B5PAs3Sb in R3m, #160 / MS-PBEl (remark: doubtful: it includes the strain energy of another functional's geometry) / formation enthalpy: -0.01 eV per atom
FrCdP (1 0 0) surface in P4/nmm, #129, slab thickness = 9.0 Å / HSE06 / electron affinity (EA): 2.40 eV
Ga2AlN3 in P31m, #157, neutral Al interstitial (Al_i), 36-site supercell / HSE06 / calculated largest eigenvalue gap in the neighborhood of the Fermi level: 1.977 eV / calculated occupied-unoccupied gap: 0.000 eV; vs lab value: Ga2AlN3 (alloy, P63mc): band gap = 4.09 eV (film, photoluminescence peak)
LaNiAl4Ge2 (10-10) surface in R-3m, #166, slab thickness = 3.6 Å / HSE06 / electron work function: 4.28 eV
silver tetrathioarsenate (1 0 0) surface in Pmn2_1, #31, slab thickness = 15.5 Å / r²SCAN / electron affinity (EA): 4.60 eV
SrMgLaIn, film, in (110) orientation,, roughly 14 Å in thickness, outermost In sites occupied by Pb / HSE06 / calculated band gap: 0.00 eV
caesium diuranate in C2/m, #12, neutral O vacancy (V_O) (4-fold site), 33-site supercell / DD-r2SCANH (remark: doubtful) / calculated largest eigenvalue gap in the neighborhood of the Fermi level: 2.320 eV
2H-VS2 in P63/mmc, sheet, 1 layer / LDA / average DOS within approximately ±0.2 eV of the Fermi level: 0.982 states/eV per atom / largest local spin magnetic moment μ_spin: 0.000 μB
Hf2ZrTaS8 in P2/m, #10, neutral S vacancy (V_S) (site 3 of 4), 24-site supercell / r2SCAN+D3(BJ) / average outward displacement of the defect's nearest neighbors: 0.005 Å / max. displacement of host atoms: 0.021 Å
Mn3Co, film, in (0001) orientation,, ~8 Å thick / LDA / calculated band gap: 0.00 eV
MgAs2, film, in (001) orientation,, roughly 8 Å in thickness, outermost As sites occupied by Sb / r²SCAN / E_vac − E_VBM: 4.56 eV
HfRuRhIn in F-43m, #216, neutral antisite Ru on the Hf sublattice (Ru_Hf), 32-atom supercell, elemental reference states / optB88-vdW (remark: doubtful: it includes the strain energy of another functional's geometry) / energy of formation: 3.81 eV
Na5Co2S4Br in Imm2, Te substituting for S, 1 in 12 / HSE06 / calculated largest eigenvalue gap in the neighborhood of the Fermi level: 3.275 eV / calculated occupied-unoccupied gap: 3.275 eV / net spin magnetisation per cell: 0.000 μB / largest local spin magnetic moment μ_spin: 2.546 μB
KRuPb2O6 in P2_1/c, #14 / MACE-MPA-0 (machine-learned potential) (remark: doubtful) / formation enthalpy: -1.24 eV per atom
Hf4SnSe10 in C2/m, neutral Se vacancy (site 2 of 5), 30-atom cell / rVV10 / average DOS within approximately ±0.4 eV of the Fermi level: 0.157 states/eV per atom
Pt2OCl2 in I4_1/amd, #141 / PBEsol / formation enthalpy: -0.30 eV per atom
SnW2MoS8 in P-6m2, #187, As incorporated on the S sublattice (As_S) (site 2 of 4), 1 out of 24 / r2SCAN+D3(BJ) / substitution energy E_sub: 1.98 eV
wolframite-type magnesium wolframate in P2/c, #13 / DD-r2SCANH / calculated largest eigenvalue gap in the neighborhood of the Fermi level: 5.604 eV / calculated occupied-unoccupied gap: 5.604 eV; vs lab value: band gap = 4.06 eV (wolframite, monoclinic)
ordered PbS0.25Se0.5Te0.25 (1 1 0) surface in P4/mmm, #123, slab thickness = 15.4 Å / HSE06 / calculated direct band gap: 0.826 eV
Ba3SrMg4 in P4/mmm, neutral Mg vacancy (8-fold site), 32-atom cell / SCAN+rVV10 / average DOS within approximately ±0.4 eV of the Fermi level: 0.973 states/eV per atom
LiTiTe2 in P-3m1, (11-20) surface, 9.7 Å film / r²SCAN / E_surf: 0.45 J m⁻²
barium triselenide (0 0 1) surface in Cmcm, #63, slab thickness = 5.8 Å / PBEsol / E_vac − E_VBM: 4.78 eV
GaAlS3 in Pnma, #62 / GW (G₀W₀@PBE) / calculated largest eigenvalue gap in the neighborhood of the Fermi level: 4.069 eV / calculated occupied-unoccupied gap: 4.069 eV
CuPtSb (1 1 0) surface in Cmce, #64, slab thickness = 9.8 Å / r2SCAN+D3(BJ) / electron work function: 4.59 eV
ordered HfSe1.2Te0.8, Sb incorporated on the Te sublattice (Sb_Te) (site 3 of 4) in a sheet, 1 out of 8 / LDA / electron work function: 5.30 eV
Ti16Al15Ge in I4/mmm, #139 / SOGGA / average DOS within approximately ±0.4 eV of the Fermi level: 0.876 states/eV per atom
ordered In0.4Ga0.6Sb in F222, #22, As incorporated on the Sb sublattice (As_Sb) (next to 4 Ga and 2 Sb), 1 out of 15 / AM05 (remark: doubtful: it includes the strain energy of another functional's geometry) / substitution energy E_sub: 0.06 eV
ordered Ta1.5Nb0.5O5 in P1, #1, neutral O vacancy (V_O) (site 1 of 10), 28-atom supercell, elemental reference states / optB86b-vdW (remark: doubtful: it includes the strain energy of another functional's geometry) / energy of formation: 6.27 eV
Au3Ag4 (0 0 1) surface in C2/m, #12, slab thickness = 12.5 Å / r²SCAN / mean nearest-neighbor separation: 2.792 Å / slab thickness between the outermost nuclei: 11.01 Å / shortest nearest-neighbor distance: 2.724 Å
Zr2Mo3Si4 (0 1 0) surface in P2_1/c, #14, slab thickness = 13.4 Å / PBEsol / electron work function: 3.78 eV
Sc3BiTe2 (1 0 0) surface in I4/mmm, #139, slab thickness = 8.3 Å / r²SCAN / electron work function: 3.56 eV
Sr2MgAg in Fm-3m, Pb substituting for Mg, 1 in 8 / TM / average DOS within approximately ±0.4 eV of the Fermi level: 0.798 states/eV per atom